Simulation summary

compound  space group  case  functional  remark  calculated band gap [eV]  experiment
Si3GeSn2  I-4m2  (100) surface, 4.1 Å film, hydrogen-capped  GLLB-SC  -  2.25  -
Sn3GeS4Se4  P3m1  sheet, 1 layer  LDA  -  0.46  -
BaSrLiReO6  F-43m  -  PBE  doubtful  1.75  -
ZrTiSe3Te  Pm  2D form, number of layers: 1  LDA  -  0.00  -
cubic zinc selenide  -  -  LDA  -  1.21  band gap = 2.69 eV
rocksalt germanium carbide  -  (001) face, thickness t = 4.3 Å  LDA  -  0.00  -
ZrHfCl6  P-31m  -  LDA  -  0.00  -
CdCl2 (cadmium chloride)  R-3m  2D form, number of layers: 1  r2SCAN+D3(BJ)  -  4.60  bulk CdCl2 (R-3m): band gap = 6.4 eV (single crystal, near-normal-incidence reflectance)